Computed values

1. Mg4Rh3Cu (space group I4/mmm), (100) surface, 10.9 Å film: HISS mean density of states in a window of roughly ±0.2 eV centred on EF 0.207 states/eV per atom
2. Sc2Pd3Al(10-10) surface (space group P-3m1, No. 164), 3.9 Å thick film: hybrid DFT (HSE06) computed band-gap energy 0.00 eV
3. KNaPdS2 (space group Cmc2_1, No. 36): DFT (PBEsol) lowest zone-center optical phonon frequency (negative if imaginary) 50.62 cm-1
4. Mg2Ga2S2Se3 (space group P-3m1, No. 164), sheet, thickness 1 layer: HSE06+D3 computed band-gap energy 1.88 eV
5. HgBr2 (space group P-3m1, No. 164), sheet, N = 2 layers: rev-vdW-DF2 computed direct band gap 1.699 eV [experiment: bulk HgBr2 (Cmc21): band gap 3.6 eV]
6. MgSc2Sn (space group P4/mmm, No. 123), neutral Mg-on-Sc antisite (MgSc), 32-atom cell, chemical potentials of the pure elements: DFT (r2SCAN) energy of formation 0.40 eV
7. FePt2Zn (space group P4/mmm, No. 123), substitutional Au impurity at the Fe site (AuFe), 1/8 substitution: DFT (PBEsol) mean density of states in a window of roughly ±0.4 eV centred on EF 0.532 states/eV per atom, spin polarisation of the electronic states near the Fermi level -43.96 %, net magnetic moment of the simulation cell (spin only) 24.76 μ_B, largest on-site spin moment 3.091 μ_B
8. TaNb2W2Si10 (space group Fmmm), (001) surface, 11.4 Å film: DFT (r2SCAN) WF 4.39 eV
9. Si (space group P222_1, No. 17): hybrid DFT (HSE06) computed widest band gap in the vicinity of the Fermi level 1.439 eV, computed ε(lowest unoccupied) − ε(highest occupied) 1.439 eV [experiment: Si (diamond cubic, Fd-3m): band gap 1.12 eV (300 K, absorptance spectroscopy with Tauc analysis)]
10. Ir6Zn3Al2Ga (space group Cmmm, No. 65): DFT (r2SCAN) average distance from Ga to its 8 nearest neighbors 2.583 Å
11. VPt6Pd (space group P4/mmm): HSE12s volume 14.6 Å3/atom
12. Fe4ZnGa(010) surface (space group C2/m, No. 12), 4.0 Å thick film: PBEsol+SOC computed band-gap energy 0.00 eV
13. La2PdCu3Sn4 (space group C222), Ge substituting for Sn (site 2 of 3), 1 in 12: HISS mean density of states in a window of roughly ±0.4 eV centred on EF 0.338 states/eV per atom
14. HfTi3C2 (space group P-3m1, No. 164), neutral vacant C site (VC) (next to 2 Hf and 4 Ti), 36-atom cell, chemical potentials of the pure elements: DFT (r2SCAN) energy of formation 2.80 eV
15. ScGaAl2N4 (space group Cmmm), Ge substituting for Ga, 1 in 4: TPSS (remark: doubtful) net magnetic moment of the simulation cell (spin only) 0.132 μ_B, largest on-site spin moment 0.048 μ_B
16. In2Al3BAs6 (space group Cm), neutral In vacancy (site 2 of 2), 36-atom cell, from the pure elements: DFT (LDA) energy of formation 2.57 eV
17. Sr2Au3Ag(010) surface (space group Cm, No. 8), 4.7 Å thick film: DFT (r2SCAN) mean density of states in a window of roughly ±0.2 eV centred on EF 0.295 states/eV per atom
18. Zn3S2Se(110) surface (space group Cmc2_1, No. 36), 7.6 Å thick film: hybrid DFT (HSE06) computed direct band gap 3.559 eV
19. Ti2TaMo3 (space group P3m1): DFT (PBEsol) lowest zone-center optical phonon frequency (negative if imaginary) 136.8 cm-1
20. TiSn2PtSe8 (space group P3m1, No. 156), neutral vacant Se site (VSe) (site 7 of 8), 36 atoms/cell: B3LYP computed widest band gap in the vicinity of the Fermi level 0.832 eV, computed ε(lowest unoccupied) − ε(highest occupied) 0.832 eV
21. Pb7SnSe3Te5 (space group P1, No. 1), substitutional Sb impurity at the Pb site (SbPb) (site 2 of 7), 1/14 substitution: hybrid DFT (HSE06) (remark: doubtful: it includes the strain energy of another functional's geometry) substitution energy 1.59 eV
22. Zn2CrAl3O8 (space group R-3m, No. 166): rev-vdW-DF2+U+SOC largest on-site spin moment 2.918 μ_B, maximum absolute site-resolved orbital moment m_orb 0.028 μ_B
23. Y3ScO6 (space group Cmc2_1, No. 36), neutral vacant Sc site (VSc), 40-atom cell, chemical potentials of the pure elements: DFT (PBEsol) energy of formation 12.17 eV
24. WMoPtAl9 (space group P312, No. 149): DFT (r2SCAN) mean density of states in a window of roughly ±0.4 eV centred on EF 0.443 states/eV per atom